Computed values

GGA-PBE gives In2AlAs3 (P3m1) a B0 of 53 GPa. vdW-DF-C09 predicts that Li2SbPO6 (R-3, #148) has a B0 of 166 GPa. PET-MAD-S 1.6+D3(BJ) (machine-learned potential) gives TiSn3S6Se2 (Cm) a B0 of 47 GPa. PBE+D4 predicts that ordered GaP0.5As0.5 (P-4m2, #115) (on the lattice of Al2PAs) has a B0 of 76 GPa. SevenNet-l3i5 (machine-learned potential) predicts that Ti2LaSbO6 (Cm, #8) has a B0 of 81 GPa. MEAM (force field) gives B2 AlCo a B0 of 163 GPa. Experiment gives it a bulk modulus of 162 GPa. GGA-PBE gives ordered Ba0.5Sr0.5GeO3 (P4/mmm, #123) a B0 of 147 GPa. MACE-MPA-0 (machine-learned potential) predicts that Cu3AuAs2 (P-4m2, #115) has a B0 of 104 GPa. Stillinger-Weber (force field) predicts that ordered CdS0.4Se0.2Te0.4 (R3m, #160) has a B0 of 49 GPa. MACE-MPA-0 (machine-learned potential) predicts that AuIn2 (Fm-3m) has a B0 of 52 GPa. PET-OMat-S (machine-learned potential) gives CoZrSi2 (Pmn21, #31) a B0 of 157 GPa. PET-OMat-S (machine-learned potential) gives GaSc4Y2N7 (R3m, #160) a B0 of 180 GPa. MACE-MPA-0 (machine-learned potential) predicts that ZnSiO3 (R32, #155) has a B0 of 205 GPa. Experimentally, ZnSiO3 (ilmenite) has a bulk modulus of 216 GPa (K' assumed 4, static compression XRD). SevenNet-0+D3(BJ) (machine-learned potential) predicts that Sn3HfS7Se (P3m1, #156) has a B0 of 33 GPa. MACE-MPA-0 (machine-learned potential) predicts that NiPdSi2 (Pmn21, #31) has a B0 of 159 GPa. PET-OMAD-S (machine-learned potential) predicts that ordered Ge0.125Si0.875C (P3m1, #156) has a B0 of 208 GPa. SevenNet-0 (machine-learned potential) gives Mg2Ni2Sn (P4/mbm) a B0 of 88 GPa. MACE-MPA-0 (machine-learned potential) gives Cu3Au-type Ni3Pt a B0 of 213 GPa. MACE-MPA-0 (machine-learned potential) gives B2 WMo (Pm-3m) a B0 of 343 GPa. GGA-PBE gives zinc-blende CuCl (F-43m) a B0 of 49 GPa. Measurements on it find a bulk modulus of 39.3 GPa (sphalerite). MACE-MPA-0 (machine-learned potential) gives Co2RuCu (P-6m2) a B0 of 185 GPa. EAM (force field) predicts that Cu2AgNi (P2/m, #10) has a B0 of 114 GPa. EAM (force field) predicts that AgMo4 (Fmmm, #69) has a B0 of 197 GPa. GGA-PBEsol predicts that AlLaK2Te4 (C2/m, #12) has a B0 of 29 GPa.